First-principles data

* Zn2PBr (R3m), sheet, 2 layers: PBE+D2 (remark: doubtful: the gap is so narrow that the bands may be crossed or inverted) computed electronic band gap 0.11 eV
* Sc3Al2N5 (C2/m, No. 12), (110) facet, 11.6 Å thick film: r2SCAN computed minimum vertical band gap 1.024 eV
* InGaAl2P4 (Pm, No. 6): r2SCAN cell volume per atom 21.6 Å³ per atom
* perovskite Ti3AlC: LDA average DOS within approximately ±0.4 eV of the Fermi level 0.701 states/eV per atom
* ε-In2S3: LDA K0 86 GPa [expt.: In2S3 (I41/amd): bulk modulus = 63 GPa (powder, high-pressure X-ray diffraction)]
* Ti2Te2P (R-3m, No. 166), nanosheet, 2L: rev-vdW-DF2 average DOS within approximately ±0.2 eV of the Fermi level 0.466 states/eV per atom
* TiTaSi2 (Immm), under +1% of biaxial strain in the (010) plane (on the ordered crystal's own axes): PBEsol average DOS within approximately ±0.4 eV of the Fermi level 0.515 states/eV per atom
* SnPtS4, nanosheet: PBEsol CBM depth below vacuum 4.89 eV
* CdTiPAs (R3m, No. 160), neutral As-on-P antisite defect, (0001) biaxial strain ε = +1% (indexed on the ordered crystal's axes), 32 atoms per cell, elemental reference states: PBE (remark: doubtful: it includes the strain energy of another functional's geometry) defect formation energy 0.28 eV
* epsilon-Cu3Sn (Pmmn), (100) surface, 8.5 Å film: PBEsol average DOS within approximately ±0.2 eV of the Fermi level 0.311 states/eV per atom
* GeSiC2 (P3m1, No. 156), neutral Si-on-Ge antisite defect (site 1 of 2), in-plane strain: -1% biaxial, plane: (0001), cell size: 32 atoms, μi = μi(pure element): MACE-MPA-0 (machine-learned potential) defect formation energy -1.48 eV
* InGa3Sb4 (R3m, No. 160), Hg substituting for Ga (site 2 of 3), 1/12 substitution: LDA computed HOMO-LUMO gap 0.000 eV
* InAl2BP4 (P3m1, No. 156), neutral vacant Al site (site 1 of 2), periodic cell with 32 atoms: r2SCAN (remark: doubtful: the moment doesn't fit the electron count, so bands are partly filled on this k-mesh) net spin magnetic moment per cell 0.775 μ_B, largest atomic spin magnetic moment 0.058 μ_B
* HgZnS2 (P3m1, No. 156), (11-20) facet, 4.0 Å thick film: PET-OMat-S (machine-learned potential) specific surface energy 0.15 J m-2
* InGaSSe (R3m): PBE0 computed electronic band gap 2.10 eV
* AgCrSTe (Cm, No. 8): rSCAN magnetization M 0.76 μB/atom